{"compound": "LaTiNO2", "space_group": "I212121", "system": "+2% biaxial strain in the (001) plane", "method": "PET-MAD-S 1.6 (machine-learned potential)", "V/N [A^3/atom]": 12.6}
{"compound": "TiVNb2S8", "space_group": "P-3m1", "method": "HSE06+D3(BJ)", "remark": "doubtful: it includes the strain energy of another functional's geometry", "ΔHf [eV per atom]": -1.27}
{"compound": "Eu₂CuH₆", "space_group": "P3̄m1", "method": "PBEsol", "D(E) averaged from about 0.2 eV below to about 0.2 eV above EF [states/eV per atom]": 0.884, "near-EF spin polarization [%]": 86.55, "Hill-averaged shear modulus GH [GPa]": 47.04, "isotropic Young's modulus in the Voigt–Reuss–Hill (VRH) scheme [GPa]": 116.2, "C11 [GPa]": 138.5, "C12 [GPa]": 53.10}
{"compound": "Cu₄ZnHgSn₂Se₆Te₂", "space_group": "Cm", "system": "uniaxial strain ε = +1.5% along [010]", "method": "optPBE-vdW", "strain energy per atom [meV/atom]": 0.877, "tension-positive uniaxial stress [GPa]": 0.722}
{"compound": "AgMgPS₂O₂", "space_group": "C2", "method": "WC", "conduction-band effective mass [m₀]": 0.37}
{"compound": "ordered Y₂Se₀.₅Te₂.₅", "space_group": "C2/m", "system": "+1.2% (010) biaxial strain", "method": "PBEsol", "V/N [A^3/atom]": 32.7}
{"compound": "Ti₃MoSi₄", "space_group": "Pm", "method": "PBEsol", "D(E) averaged from about 0.2 eV below to about 0.2 eV above EF [states/eV per atom]": 0.592}
{"compound": "1T-hafnium disulphide", "space_group": "P3̄m1", "method": "CHGNet 0.3.0+D3(BJ) (machine-learned potential)", "V/N [A^3/atom]": 21.9}
{"compound": "IrCo₃Ni₄Ge₄", "space_group": "P3m1", "method": "r2SCAN", "mass density [g/cm3]": 10.27, "⟨dNN⟩ [Å]": 2.405, "a-axis lattice constant [Å]": 4.044, "unit cell dimension c [Å]": 10.21, "mean bond length between the Ir site and its 11 nearest neighbours [Å]": 2.608}
{"compound": "TiNbGe₂Si₂", "space_group": "F222", "method": "PBEsol", "D(E) averaged from about 0.2 eV below to about 0.2 eV above EF [states/eV per atom]": 0.282, "Hill-averaged shear modulus GH [GPa]": 116.5, "isotropic Young's modulus in the Voigt–Reuss–Hill (VRH) scheme [GPa]": 279.9, "Poisson's ratio νH in the Hill approximation": 0.202, "polycrystalline longitudinal sound velocity [km s⁻¹]": 6.994, "shear sound speed (polycrystalline) [km s⁻¹]": 4.276}
{"compound": "Sc₆Al₂O", "space_group": "Fm3̄m", "method": "vdW-DF2", "D(E) averaged from about 0.2 eV below to about 0.2 eV above EF [states/eV per atom]": 1.170, "Hill-averaged shear modulus GH [GPa]": 43.95, "isotropic Young's modulus in the Voigt–Reuss–Hill (VRH) scheme [GPa]": 110.6, "C11 [GPa]": 119.6, "C12 [GPa]": 54.49, "C44 [GPa]": 53.76}
{"compound": "LaLiCdAs₂", "space_group": "P3m1", "system": "+0.75% (0001) biaxial strain", "method": "r2SCAN", "direction-averaged hole mass mh (harmonic mean) [m₀]": 0.260, "strain energy per atom [meV/atom]": 0.986, "half-trace of the in-plane stress tensor (compression negative) [GPa]": 0.869}
{"compound": "SbGaCl₆", "space_group": "C2", "method": "TM", "median optical transition energy [eV]": 6.335}
{"compound": "V₄WC₄O", "space_group": "R3̄m", "method": "PET-MAD-S 1.6 (machine-learned potential)", "remark": "without LO-TO splitting", "highest-frequency Γ mode without LO–TO splitting [cm⁻¹]": 700}
{"compound": "Nb₄Ru₂Mo₃", "space_group": "P3̄m1", "method": "PET-OMat-S (machine-learned potential)", "compression modulus [GPa]": 225}
{"compound": "delta-GaSe", "space_group": "P63mc", "system": "+4.5% shear strain between [1-100] and [11-20]", "method": "GAM", "direction-averaged hole mass mh (harmonic mean) [m₀]": 0.277, "expt.": "GaSe (P63mc): hole mass = 2.16 m_e (film, 1 layer, in the basal plane, room-temperature ARPES)"}
{"compound": "Nb₃WC₂N₂", "space_group": "P3m1", "method": "MS-B86bl", "D(E) averaged from about 0.2 eV below to about 0.2 eV above EF [states/eV per atom]": 0.232}
{"compound": "Ga₂Al₂B₃N₇", "space_group": "Imm2", "method": "PBEsol", "polycrystalline longitudinal sound velocity [km s⁻¹]": 10.31, "shear sound speed (polycrystalline) [km s⁻¹]": 6.096, "θD from the mean sound velocity [K]": 983.2}
{"compound": "Ru₂VO₆", "space_group": "P4₂/mnm", "method": "HSE06", "compression modulus [GPa]": 296}
{"compound": "HfMoSnS₆", "space_group": "Cm", "method": "TM", "D(E) averaged from about 0.2 eV below to about 0.2 eV above EF [states/eV per atom]": 0.377}
{"compound": "GeCl3", "space_group": "R-3", "method": "LDA", "V/N [A^3/atom]": 27.2}
{"compound": "Cs₂HfO₃", "space_group": "P2₁/c", "method": "PBEsol", "remark": "without LO-TO splitting", "highest-frequency Γ mode without LO–TO splitting [cm⁻¹]": 770}
{"compound": "PdCo₂Pt₅Ni₂", "space_group": "P2/m", "system": "uniaxial strain ε = -1% along [100]", "method": "vdW-DF2", "D(E) averaged from about 0.2 eV below to about 0.2 eV above EF [states/eV per atom]": 1.212, "near-EF spin polarization [%]": -43.16, "largest on-site spin moment [μB]": 1.806}
{"compound": "Nb₄Mo₂Co₇", "space_group": "R3m", "system": "+3.6% (0001) biaxial strain", "method": "MACE-MPA-0 (machine-learned potential)", "strain energy per atom [meV/atom]": 33.47, "half-trace of the in-plane stress tensor (compression negative) [GPa]": 10.52}
{"compound": "ordered GeSe₀.₅Te₀.₅", "space_group": "Pmn2₁", "method": "r2SCAN+rVV10", "conduction-band effective mass [m₀]": 0.36}
{"compound": "rock-salt ZrS", "space_group": "Fm-3m", "method": "GFN1-xTB (tight binding)", "D(E) averaged from about 0.2 eV below to about 0.2 eV above EF [states/eV per atom]": 6.169, "average electron speed at the Fermi level [10⁵ m/s]": 0.626, "energy difference ΔE with respect to the P4/nmm phase [meV/atom]": 40.92}
{"compound": "Hf₂SnV₂S₁₀", "space_group": "P3̄m1", "method": "PET-OMat-S (machine-learned potential)", "remark": "doubtful: it includes the strain energy of another functional's geometry", "ΔHf [eV per atom]": -0.97}
{"compound": "C₄H₄P₈", "space_group": "P2₁/c", "method": "rVV10", "D(E) averaged from about 0.4 eV below to about 0.4 eV above EF [states/eV per atom]": 0.185}
{"compound": "Ti₂SSeTe₂", "space_group": "R3m", "method": "rVV10", "C33 [GPa]": 45.88, "C44 [GPa]": 9.76, "Poisson's ratio νH in the Hill approximation": 0.278}
{"compound": "MnAl", "space_group": "Pm-3m", "system": "+1.5% uniaxial strain along [111], other dimensions held", "method": "PBEsol", "calculated electronic band gap [eV]": 0.00}
{"compound": "strontium yttrium ruthenate", "space_group": "C2/m", "method": "WC", "remark": "doubtful: so small a gap may close between the k-points", "calculated electronic band gap [eV]": 0.08}
{"compound": "Cu₂NiO₂", "space_group": "C2/c", "system": "spiral order, spins rotating in 90° steps", "method": "PBEsol", "remark": "doubtful: the gap is so narrow that the bands may be crossed or inverted", "calculated electronic band gap [eV]": 0.04}